Simulation summary

At the LDA level, In₃TlSb₂Bi₂ [Cm] (remark: doubtful) shows an electronic DOS in a window of about ±0.2 eV centered on the Fermi energy of 0.059 states/eV per atom.
At the PBEsol level, GaAl₃N₄ [P3m1] (+1.5% (0001) biaxial strain) shows an atomic volume of 10.9 Å^3/atom.
According to PBEsol, a 2D slab of InBiPF (remark: doubtful) has an ionization potential (IP) of 5.29 eV.
At the rSCAN level, Li3PS2Se2 [Fmm2] (-4.5% uniaxial strain along [001]) shows a direction-averaged hole mass m_h (harmonic mean) of 1.111 mₑ.
At the LDA level, CdMnAsCl [P6̄m2] shows a maximum atom-resolved spin moment of 4.801 μ_B.
At the PBEsol level, wurtzite MgO [P63mc] (+1.5% shear strain between [11-20] and [1-100]) shows a ⟨d_NN⟩ of 1.973 angstrom, a shortest Mg nearest-neighbour distance of 1.973 angstrom and a maximum first-shell bond length around magnesium of 1.993 angstrom.
At the PBEsol level, ZrTa₅C₆ [P3̄m1] shows an electronic DOS in a window of about ±0.4 eV centered on the Fermi energy of 0.297 states/eV per atom.
According to HSE06@PBE, In₃TeSeS [Cm] (at a pressure of 3 GPa) has a calculated lowest direct band-gap energy E_dir of 0.907 eV.
According to HSE06, a 2D slab of PbGeO₂ has a calculated lowest direct band-gap energy E_dir of 3.698 eV.
According to r²SCAN, LiCuIn2S4 [I-4] (on the lattice of LiCuIn2Se4) has a calculated energy gap of 0.68 eV.
According to PBEsol, CuAu-ordered Ga₂SbAs [P4̄m2] (+1.6% (100) biaxial strain) has a c-axis length of 5.996 angstrom, a crystallographic density D_x of 5.298 g/cm3, a ⟨d_NN⟩ of 2.546 angstrom, a shortest As nearest-neighbour distance of 2.511 angstrom, a maximum first-shell bond length around arsenic of 2.532 angstrom and a strain perpendicular to the (100) plane of -0.913 %.
According to HSE06@PBE, Dion–Jacobson layered perovskite CsCa₂Nb₃O₁₀ [P4/mmm] has a calculated energy gap of 3.53 eV. In experiments on CsCa2Nb3O10 (Pna21), the band gap is 3.65 eV (powder, diffuse reflectance).
According to PBEsol, Na₉Sn₄ [Cmcm] has a calculated energy gap of 0.00 eV.
At the PBE level, a sheet of GaS (+3% uniaxial strain in its plane, at right angles to a shortest lattice vector) shows an electron affinity (EA) of 4.16 eV.
At the revTPSS level, MoCrBi₄ [C2] shows an electronic DOS in a window of about ±0.4 eV centered on the Fermi energy of 0.735 states/eV per atom and a maximum atom-resolved spin moment of 3.239 μ_B.
At the PBEsol level, ilmenite-type MnNiO₃ [R3̄] (+1.6% (0001) biaxial strain) shows an atomic volume of 9.2 Å^3/atom.
According to HSE06@PBE, GaAlN₂ [Cm] (+0.5% uniaxial strain parallel to [010]) has a calculated lowest direct band-gap energy E_dir of 4.278 eV.
At the MACE-MPA-0 (machine-learned potential) level, NaLiTe₂ [P6₃/mmc] (+1.5% (0001) biaxial strain) shows an atomic volume of 29.3 Å^3/atom.
According to PBE+D3(BJ), potassium hexachloroniobate(V) [F4̄3m] has a cell parameter a of 9.808 angstrom, a crystallographic density D_x of 2.426 g/cm3, a ⟨d_NN⟩ of 2.504 angstrom, a shortest K nearest-neighbour distance of 3.469 angstrom and a maximum first-shell bond length around potassium of 3.469 angstrom.
At the AM05 level, hexagonal zinc telluride [P6₃mc] shows a calculated energy gap of 1.32 eV. Experimentally, ZnTe (P63mc) has a band gap of 2.3 eV (nanostructure, micro-photoluminescence of single nanowires at room temperature).
According to PBE, thortveitite-type cadmium pyroarsenate (+0.75% (001) biaxial strain) has a strain-induced change in total energy of 0.383 meV atom⁻¹ and an average in-plane stress (tensile positive) of 0.704 GPa.
According to PW91, CoPdCu [P3m1] has a magnetic moment per atom of 0.66 μB per atom.
According to r²SCAN, Ge3P4 [P31c] (remark: without LO-TO splitting) has a maximum zone-center phonon frequency (no LO-TO splitting) of 402 cm⁻¹.
According to PBEsol, a sheet of Bi2Te3 (+3% uniaxial strain along a shortest lattice vector, other dimensions held) has an electron effective mass of 0.08 mₑ.
According to GFN1-xTB (tight binding), W₂SSe₃ [P3m1] has an electron effective mass of 0.61 mₑ.
According to PBE, rorisite (CaFCl) [P4/nmm] has an electron effective mass of 0.71 mₑ.
At the LDA level, SiGe [P63/mmc] (at 4.5 GPa) shows an atomic volume of 16.5 Å^3/atom.
At the LDA level, VMnZn₆ [P4/mmm] shows a magnetic moment per atom of 0.19 μB per atom.
According to r2SCAN+rVV10, Cs2Pb2Cl3I3 [P-4m2] (remark: without LO-TO splitting) has a maximum zone-center phonon frequency (no LO-TO splitting) of 219 cm⁻¹.
According to GFN1-xTB (tight binding), Ga5AlP6 [Cm] (+2% biaxial strain in the (001) plane, other dimensions held) has a strain-induced change in total energy of 9.035 meV atom⁻¹ and an average in-plane stress (tensile positive) of 3.088 GPa.
According to LDA, Al3InAs4 [P-43m] (on the lattice of InGa3As4) has a min. optical phonon freq. at Γ (imag. as negative) of 68.95 cm⁻¹.
At the r²SCAN level, ZrTiN₂ [R3̄m] shows a ΔH_f of -1.93 eV atom⁻¹.